Calculated properties

Within r2SCAN meta-GGA, YIr3 (No. 221) is found to have a cell volume per atom of 16.4 Å3/atom. Mg8Pd2Pt (No. 71) was studied in r2SCAN meta-GGA, where its cell volume per atom equals 18.2 Å3/atom. Within r2SCAN meta-GGA, pyrite-type nickel diarsenide (No. 205) is found to have a cell volume per atom of 15.8 Å3/atom. As measured, it has a volume of 16.01 Å³/atom (diffraction). Within r2SCAN meta-GGA, TiMo7 (No. 229) is found to have a cell volume per atom of 15.6 Å3/atom. Within r2SCAN meta-GGA, SrCoRuO5 (No. 15) is found to have a cell volume per atom of 12.8 Å3/atom. Within r2SCAN meta-GGA, Si62BP (No. 215) (no spin) is found to have a cell volume per atom of 19.8 Å3/atom. ScIn3S6 (No. 141) was studied in r2SCAN+rVV10, where its cell volume per atom equals 23.4 Å3/atom. wurtzite-stannite copper zinc silicon selenide was studied in HSE06 hybrid DFT, where its cell volume per atom equals 21.5 Å3/atom.